We ran r2SCAN on rhombohedral gallium aluminum indium oxide (GaAl₂InO₆) (space group R3) (applied [11̄00]–[0001] shear of +1.5%) and found that its computed band gap is 3.94 eV.
We ran PBE on monoclinic C₃Ge₃HfSi₅ (space group Pm) and found that its computed band gap is 0.00 eV.
When CdTiO3 (Pnma) is measured, the band gap is 2.8 eV (powder, diffuse reflectance). When orthorhombic cadmium titanium oxide (CdTiO₃) (space group Imma) is calculated with PBE0, the computed band gap is 4.17 eV.
We ran HSE06@PBE on Cd2I3Cl (space group R-3m) (+1.6% biaxial strain in the (0001) plane) and found that its computed band gap is 2.72 eV.
In experiments on BN (F-43m), the band gap is 6.0 eV (cubic, uncertainty 0.5 eV, X-ray emission spectra). When cubic boron nitride (BN) (space group F4̄3m) is calculated with PBE0, the computed band gap is 6.66 eV.
We ran revPBE on rhombohedral tantalum vanadium gallium germanide (Ta₃V₃GaGe) (space group R3) and found that its computed band gap is 0.00 eV.
When orthorhombic indium gallium nitride (InGa₂N₃) (space group Imm2) is calculated with GW (G0W0 from PBEsol), the computed band gap is 1.23 eV.
We ran HSE06@PBE on tetragonal Br₂Cs₂Na₂O (space group I4/mmm) and found that its computed band gap is 2.39 eV.
We ran PBE on monoclinic GeO₇Sc₂Si (space group Cm) ((001) biaxial strain, ε = -3%) and found that its computed band gap is 4.59 eV.
We ran PBEsol on SnWN2Se2 (space group P4mm) and found that its computed band gap is 0.00 eV.
We ran optB86b-vdW on hexagonal Se₂TaTe₂W (space group P6̄m2) (-0.8% uniaxial deformation along [11̄00]) and found that its computed band gap is 0.00 eV.
Experimentally, unstrained Al2O3 (θ, C2/m) has a band gap of 7.4 eV. When θ-Al2O3 (space group C2/m) (+2.4% uniaxial strain along [001]) is calculated with HSE06@PBE, the computed band gap is 6.35 eV.